orthorhombic AgF$_2$ was studied in r2SCAN+D3(BJ), where its ΔE$_f$ equals -1.30 eV per atom. Experiment gives it a formation enthalpy of -354 kJ/mol (298.15 K).
Within LDA, Hf$_3$ZrSi$_4$Se$_4$ in #107 (remark: doubtful: it includes the strain energy of another functional's geometry) is found to have a ΔE$_f$ of -1.12 eV per atom.
CaIn$_2$Si$_2$ in #99 was studied in optB88-vdW, where its ΔE$_f$ equals 0.09 eV per atom.
Within PBEsol, ordered Sn$_{0.5}$Ge$_{0.25}$Si$_{0.25}$ in #160 is found to have a ΔE$_f$ of 0.07 eV per atom.
Within PBEsol, Ag$_2$BiO$_3$ in #7 is found to have a ΔE$_f$ of -0.57 eV per atom.
Within SevenNet-0 (machine-learned potential), ZnCuF4 in I4/mcm is found to have a ΔE$_f$ of -1.80 eV per atom.
In$_2$SnSiO$_7$ in #8 was studied in PBEsol, where its ΔE$_f$ equals -1.95 eV per atom.
Within r2SCAN, a freestanding sheet of Zr$_2$Ti$_2$Te$_7$Se (remark: doubtful: it includes the strain energy of another functional's geometry) is found to have a ΔE$_f$ of -0.96 eV per atom.
Within SevenNet-0+D3(BJ) (machine-learned potential), demicheleite-(I) (BiSI) in Pnma is found to have a ΔE$_f$ of -0.66 eV per atom. As measured, BiSI (Pnma) has a formation enthalpy of -120 kJ/mol, or -0.42 eV per atom (at 298 K, by electromotive force measurements).
Al5PSbAs3 in Cm was studied in PET-OMat-S (machine-learned potential), where its ΔE$_f$ equals -0.42 eV per atom.
Within MACE-MPA-0 (machine-learned potential), VSe2 in P-3m1 (remark: doubtful: it includes the strain energy of another functional's geometry) is found to have a ΔE$_f$ of -0.67 eV per atom.
Ca6N2AsP in Pmn21 was studied in PBE, where its ΔE$_f$ equals -1.07 eV per atom.
InGa$_4$As$_3$Sb$_2$ in #8 was studied in PBE, where its ΔE$_f$ equals -0.24 eV per atom.
Within PBE, In$_6$AlGaTe$_7$S in #8 is found to have a ΔE$_f$ of -0.32 eV per atom.
Within SevenNet-l3i5+D3(BJ) (machine-learned potential), HfZrSeS$_5$ in #6 is found to have a ΔE$_f$ of -1.31 eV per atom.
CoNiSi$_2$ in #26 was studied in PET-OMat-S (machine-learned potential), where its ΔE$_f$ equals -0.51 eV per atom.
Zn$_2$Sn$_3$O$_8$ in #186 was studied in PBE, where its ΔE$_f$ equals -1.47 eV per atom.
ordered Cs$_{0.75}$K$_{0.25}$Br in #229 was studied in SevenNet-l3i5 (machine-learned potential), where its ΔE$_f$ equals -1.81 eV per atom.
Be$_2$ZnCdO$_4$ in #6 was studied in PBEsol, where its ΔE$_f$ equals -1.89 eV per atom.
Hf$_2$TaS$_2$Se$_4$ in #8 was studied in PBE+D3(BJ), where its ΔE$_f$ equals -1.25 eV per atom.
Within AM05, SrCaCd4Sb4 in C2/m is found to have a ΔE$_f$ of -0.45 eV per atom.
Within PBEsol, TaRuN in #129 (remark: doubtful: it includes the strain energy of another functional's geometry) is found to have a ΔE$_f$ of -0.82 eV per atom.
Nb2TiWO8 in Pm was studied in PBEsol, where its ΔE$_f$ equals -2.59 eV per atom.
Within r2SCAN, Cs2NbSbW2O12 in C2/m, #12 is found to have a ΔE$_f$ of -2.37 eV per atom.